First-principles data

* orthorhombic Co1 Ga3 Zr4 (space group Pmm2): PBEsol+DMFT largest persistent d-electron local moment in the paramagnet 0.168 μB, largest unscreened (instantaneous) d-shell local moment 1.483 μB, QP mass enhancement 1.074
* TaHf7N4 (space group P3m1), -0.8% biaxial strain in the (0001) plane: AM05 electronic density of states near the Fermi level (within about 0.4 eV) 0.591 states/eV per atom
* rhombohedral Co3 Ge1 Pd1 Si3 (space group R3): PET-OMat-S (machine-learned potential) (remark: without LO-TO splitting) highest Γ-point phonon frequency 381 cm⁻¹
* cubic Fe4 Ga3 Si1 (space group Im-3m): PBEsol+DMFT largest persistent d-electron local moment in the paramagnet 0.579 μB, largest unscreened (instantaneous) d-shell local moment 1.796 μB, QP mass enhancement 1.718
* cubic Al1 Pt1 Rh1 Ru1 (space group F-43m): HSE06 (remark: doubtful: the average over energy may be far from the value at the Fermi level itself, and can even change the other way) electronic density of states near the Fermi level (within about 0.2 eV) 1.138 states/eV per atom
* hexagonal Ba2 Ge1 Sn1 Zn2 (space group P-6m2): PBEsol electronic density of states near the Fermi level (within about 0.2 eV) 0.307 states/eV per atom
* tetragonal Al1 F6 Na3 (space group I4/mmm), under 10 GPa: PBEsol volume 12 Å³/atom; vs experiment: Al1 F6 Na3 (P21/c) at ambient pressure: volume 11.75 Å³/atom (diffraction)
* orthorhombic ordered Ga₀.₂₅Al₀.₇₅P (space group Pmm2), (100) in-plane biaxial strain of +1.5%: DD-RSH-CAM theoretical bandgap energy 2.2 eV